DyPtBi (F-43m), interstitial H by DFT (r2SCAN) (remark: 4f moments left out) -> H–host binding energy for a single guest atom -1.09 eV, partial atomic volume of a single added H atom 2.2 Å³, net cell magnetic moment change ΔM for one added H atom 0.00 Bohr magnetons
orthorhombic La3CaTe4 (Cmmm, no. 65) by r2SCAN+rVV10 -> G 28 GPa, E-modulus 71 GPa
orthorhombic RhZr3N (Cmcm, no. 63) by DFT (r2SCAN) -> formation energy E_f of the most favorable swap defect between two different elements 3.66 eV
wurtzite silicon carbide, Mn_Si by the study of a defect (r2SCAN, against HSE06's band edges) -> defect formation energy E_f (EF at midgap, most favorable chemical potentials) 2.44 eV
Ca2PbI6 (R-3m), (0001) surface by r2SCAN+rVV10 -> ionization potential (IP) 6.48 eV
chalcopyrite zinc tin antimonide by r2SCAN+rVV10 -> equilibrium crystal shape (ECS) elongation 1.01, Wulff shape flatness 1, Wulff area fraction of the main facet family 42 %, weighted surface energy of the Wulff shape 0.676 J/m^2, 5 nm particle formation energy 0.079 eV per atom, sphericity of the Wulff shape 0.97
(11-20) hexagonal AlTiZr surface (P63/mmc, no. 194) by r2SCAN+rVV10 -> vacuum work function 4.39 eV
orthorhombic CdMgTe2 (Pmn21, no. 31) by r2SCAN+rVV10 -> formation enthalpy -0.77 eV per atom
GdFeO3-type VYO3, bands: r2scan, kelvin: 600 by r2SCAN+DMFT on the frontier bands at 600 K, paramagnetic -> paramagnetic gap from DMFT on the frontier bands 1.7 eV, screened local moment along a single axis in paramagnetic frontier-band DMFT 2 Bohr magnetons [experiment: VYO3 (orthorhombic distorted perovskite, Pnma): band gap = 1.6 eV (single crystal, spectroscopic ellipsometry)]
HfGeO4 (I41/a) by r2SCAN+rVV10 -> calculated E_gap 5.02 eV
(101) orthorhombic NiErGe surface (Pnma, no. 62), spin-unpolarized by DFT (r2SCAN) -> vacuum work function 3.13 eV
(101) orthorhombic Al4Ag4Sc3 surface (Immm, no. 71) by DFT (r2SCAN) -> vacuum work function 3.25 eV
Fe3Zn4 (I4/mmm) by DFT (r2SCAN) -> magnetic moment 1.15 μB/atom
beta-silicon triboride, Pd_B by the study of a defect (r2SCAN, against HSE06's band edges) -> defect formation energy E_f (EF at midgap, most favorable chemical potentials) 3.83 eV
(10-12) hexagonal CoMnGe surface (P63mc, no. 186) by DFT (r2SCAN) -> r²SCAN adsorption energy E_ads of molecularly adsorbed NH3 -0.85 eV
tetragonal NbSr2O4 (I4/mmm, no. 139) by DFT (r2SCAN) -> equilibrium crystal shape (ECS) elongation 1.04, Wulff shape flatness 1, weighted surface energy of the Wulff shape 0.90 J/m^2, 5 nm particle formation energy -2.935 eV per atom
Ga2BiP (I-42d), Mn on Ga's site by r2SCAN, against HSE06's band edges -> EA − EV 0.03 eV, min(ET − EV, EC − ET) for the deepest defect level 0.03 eV
Y6NbO12 (R-3) by DFT (r2SCAN) -> maximum magnetic moment on an individual atom 0.16 Bohr magnetons, magnetization 0.05 T, modulus of the electron spin polarization P(EF) 100 %, energy of the lowest non-ferromagnetic order relative to the ferromagnetic state 15 meV per magnetic atom
orthorhombic SnK2P2 (Ibam, no. 72) by r2SCAN+rVV10 -> G 10 GPa, E-modulus 25 GPa
orthorhombic lanthanum(III) sulfide (La2S3) (Pnma, no. 62) by hybrid DFT (HSE06) -> calculated direct gap Eg^dir 1.74 eV, bandgap calculated with spin–orbit coupling (SOC) 1.69 eV, ρ 4.97 g/cm^3, formation energy with respect to competing phases -60 meV per atom [experiment: density = 4.9 g/cm³ (α, pycnometry); La2S3 (phase not stated): band gap = 2.77 eV; La2S3 (γ, Th3P4-defect structure, I-43d): optical gap = 2.8 eV]
(101) tetragonal In3MgK surface (I-4m2, no. 119) by DFT (r2SCAN) (remark: on the second side of (101), next to In and Mg) -> r2SCAN H2(g) dissociative chemisorption barrier 0.645 eV, H2 dissociated-state energy with the fragments next to each other (r2SCAN meta-GGA) -0.16 eV, transition-state (TS) energy for H2 splitting at the r2SCAN level 0.65 eV
rhombohedral CrNaCs2F6 (R-3m, no. 166) by r2SCAN+U -> bulk modulus K 40 GPa
(100) B20 ruthenium monosilicide surface by G0W0@r2SCAN, with the vacuum from r2SCAN (remark: about 0.7 eV more on a face of like energy) -> IP (G0W0) 4.96 eV, G0W0 electron affinity 4.51 eV
orthorhombic perovskite calcium titanium oxide, gap: G0W0, wavelength: 589, thickness: 500 by r2SCAN with independent particles and G0W0's gap -> polarization anisotropy of the absorption onset 0.01 eV, abs. coeff. (589 nm) 0.00 per μm, photovoltaic efficiency limit for an absorber thickness of 500 nm 0.0 %, independent-particle electronic dielectric constant 4.82, constringence 22.0 [experiment: electronic permittivity = 6 (square of refractive index)]
WO3 (P4/nmm) by r2SCAN+U+rVV10 -> formation enthalpy -2.18 eV per atom [experiment: WO3 (P21/c): formation enthalpy = -195.2 kcal/mol]
orthorhombic MoMg3N4 (Pmn21, no. 31), V_N^0, μ_N at the N-rich limit by DFT (r2SCAN) -> formation energy 3.70 eV
(001) tetragonal Tc5Si3 surface (I4/mcm, no. 140) by DFT (r2SCAN) -> surface energy per unit area 2.23 J/m^2
hexagonal Ni3MgB2 (P6422, no. 181) by DFT (r2SCAN) -> magnetic moment 0.00 μB/atom
WC-type tantalum mononitride, single hafnium impurity atom by DFT (r2SCAN) -> ΔH_sol(Hf) -1.84 eV, Hf solution enthalpy at saturation 0.91 eV, ΔV_rel(Hf) 2.2 Å³
monoclinic HgS2O7 (P21/c, no. 14) by DFT (r2SCAN) -> volume per atom 14.1 Å³/atom
La4Mg3Ag10 (Cmce) by DFT (r2SCAN) -> volume per atom 22.7 Å³/atom
alpha-manganese orthogermanate by r2SCAN+U (remark: without LO-TO splitting) -> maximum zone-center phonon frequency (no LO-TO splitting) 763 cm^-1